DFT results

Ni2 P1 in Fm3̄m by DFT-r2SCAN => cell volume per atom 11.7 Å3/atom; vs measured: Ni2 P1 (P-62m): volume = 11.17 Å³/atom (diffraction)
Rb3B4C32 in P2/m, no spin by DFT-r2SCAN => cell volume per atom 14.6 Å3/atom
MoSi14PN32 in P1 by DFT-r2SCAN => cell volume per atom 7.5 Å3/atom
Cs1 Ni10 Sn2 Te4 in P4/mmm by r2SCAN+rVV10 => cell volume per atom 20.4 Å3/atom
As1 Ga3 S3 in Cm by r2SCAN+rVV10 => cell volume per atom 22.0 Å3/atom
TlTa6W2Si8N20 in P-6m2 by DFT-PBEsol => cell volume per atom 12.1 Å3/atom
K2CdZnP2 in Pmmn by DFT-r2SCAN => cell volume per atom 25.9 Å3/atom
Al2 As2 Ge26 Hf12 O84 in P1 by DFT-r2SCAN => cell volume per atom 13.7 Å3/atom
Cs3 S4 Se1 in P1 by r2SCAN+rVV10 => cell volume per atom 34.5 Å3/atom
RhCdSn in Amm2 by DFT-r2SCAN => cell volume per atom 20.9 Å3/atom
I7 Nb1 Sc6 Te7 in R32 by r2SCAN+D4 => cell volume per atom 35.1 Å3/atom
Ba2 Hf1 O6 Ti1 in Fm3̄m by r2SCANh => cell volume per atom 13.5 Å3/atom